HSE06 run on Mg2SnSiN4 in I-42m finished: computed widest DOS gap near the Fermi level EF = 2.669 eV, computed electronic gap between occupied and empty levels = 2.669 eV
rev-vdW-DF2 run on In2Sb4S8ClF in No. 8 finished: cell volume per atom = 23.8 A^3/atom
HSE06 run on (100) Ti4Nb4Zn surface in No. 139, 4.7 Å film finished: vacuum work function = 3.58 eV
PBEsol run on RuFeCoGa in No. 216, Zn replacing Co, 25% Zn finished: DOS within ~0.4 eV of EF = 0.583 states/eV per atom, spin polarisation of the electronic states near the Fermi level = -13.86 %, total spin moment ms of the cell = 16.78 μB, maximum local spin moment = 2.781 μB
r2SCAN run on (11-20) CsTlZn2Sb2 surface in No. 164, 4.5 Å film finished: γ_surf = 0.35 J m⁻²
rev-vdW-DF2 run on Pb5STe4 in C2/m (remark: doubtful: it includes the strain energy of another functional's geometry) finished: heat of formation = -0.46 eV atom⁻¹
PET-OMat-S (machine-learned potential) run on (110) Sc2IrAl surface in No. 123, 4.7 Å film finished: γ_surf = 1.31 J m⁻²
r2SCAN run on MnFe5PtPd in No. 38, Ag replacing Pd, 1 in 4 finished: substitution energy E_sub = 1.36 eV
HSE06 run on (11-20) SnGe4S2Se3 surface in No. 160, 5.9 Å film (remark: doubtful: the cells may differ in a second way, such as a distortion that only some of them made, so their differences needn't come from the stated change) finished: ionization potential = 4.83 eV
PET-OMat-S (machine-learned potential) run on NiCl2 in No. 186, S replacing Cl (site 2 of 2), 1 in 16 (remark: doubtful: it includes the strain energy of another functional's geometry) finished: substitution energy E_sub = 1.57 eV
optB88-vdW run on (110) Sr2Rh surface in No. 225, 10.2 Å film (remark: doubtful: it includes the strain energy of another functional's geometry) finished: γ_surf = 0.82 J m⁻²
PET-OMat-S (machine-learned potential) run on Ba2AuCu in No. 38 finished: cell volume per atom = 33.9 A^3/atom
r2SCAN run on CuAl3 in R-3m, (11-20) surface, 7.0 Å film finished: ⟨dNN⟩ = 2.609 angstrom, geometric slab thickness excluding atomic radii = 5.557 angstrom, separation of the closest pair of atoms = 2.456 angstrom
r2SCAN run on (10-11) VW8Mo4 surface in No. 166, 11.4 Å film finished: γ_surf = 3.73 J m⁻²
HSE06 run on YPd2Si in No. 62 (remark: doubtful: it includes the strain energy of another functional's geometry) finished: heat of formation = -1.15 eV atom⁻¹
HSE06 run on CrZnSF5 in P1, neutral Cr-on-Zn antisite (3-fold site), 32-atom cell finished: computed widest DOS gap near the Fermi level EF = 2.107 eV, computed electronic gap between occupied and empty levels = 2.107 eV, total spin moment ms of the cell = 14 μB, maximum local spin moment = 2.705 μB
r2SCAN run on Zn3Se2Te in I-4m2, S substituting for Se, 1 in 10 finished: substitution energy E_sub = -0.17 eV
DSH run on orthorhombic SrSnO3 in Pnma, In substituting for Sn, 25% In finished: computed electronic gap between occupied and empty levels = 0.000 eV
r2SCAN run on MgScGa in P-62m, (10-10) surface, 18.1 Å film finished: vacuum work function = 3.53 eV
PET-MAD-S 1.6 (machine-learned potential) run on Zr3RhPd2Al3 in No. 189 (remark: doubtful: it relaxed to a cell whose proportions differ from the given one's by over 8%; without LO-TO splitting) finished: top zone-centre optical mode = 339 cm⁻¹
r2SCAN+D3(BJ) run on MgZn2N2 in No. 164 finished: cell volume per atom = 10.7 A^3/atom
MGGAC run on wurtzite BeO in P63mc, Rh substituting for Be, 1 in 18 (remark: doubtful) finished: computed widest DOS gap near the Fermi level EF = 2.552 eV [measured: undoped BeO (wurtzite, P63mc): band gap = 10.6 eV]
PBEsol run on RbAgBr3 in No. 87, neutral Ag vacancy (site 1 of 2), 30-atom cell finished: mean radial displacement of the defect's first coordination shell (positive outward) = 0.111 angstrom, largest displacement magnitude among host-lattice atoms = 0.149 angstrom
HSE06 run on (001) NaMoF6 surface in No. 225, 4.2 Å film finished: maximum local spin moment = 0.858 μB
MACE-MPA-0+D3(BJ) (machine-learned potential) run on cubic antiperovskite Ca3GeO in Pm-3m, As substituting for Ge, 1 in 8 finished: substitution energy E_sub = -0.73 eV
HSE06 run on (100) Y2Pt2Bi surface in No. 127, 11.8 Å film finished: vacuum work function = 3.35 eV
PBEsol run on CdHg2ZnTe4 in No. 111, Sb replacing Zn, 1 in 4 (remark: doubtful) finished: total spin moment ms of the cell = 0.247 μB, maximum local spin moment = 0.059 μB
PBEsol run on Ti4Ta2C5 in C2/m, (110) surface, 8.8 Å film finished: computed energy gap = 0.00 eV
SevenNet-0 (machine-learned potential) run on Sr2RuRhSi2 in No. 115 finished: Voigt–Reuss–Hill shear modulus = 19.65 GPa, Hill-averaged Young's modulus = 49.29 GPa, elastic modulus C11 = 108.9 GPa, elastic modulus C12 = 48.26 GPa, elastic modulus C13 = 21.80 GPa, elastic modulus C33 = 20.00 GPa
rev-vdW-DF2 run on HfSTe, freestanding sheet finished: electron affinity χ = 5.02 eV
HISS run on CdCo2F6 in P-31m, (11-20) surface, 10.3 Å film finished: computed energy gap = 5.29 eV
r2SCAN+rVV10 run on Ca3WN3 in No. 176, C replacing N, 1 in 12 (remark: doubtful: it includes the strain energy of another functional's geometry) finished: substitution energy E_sub = 2.03 eV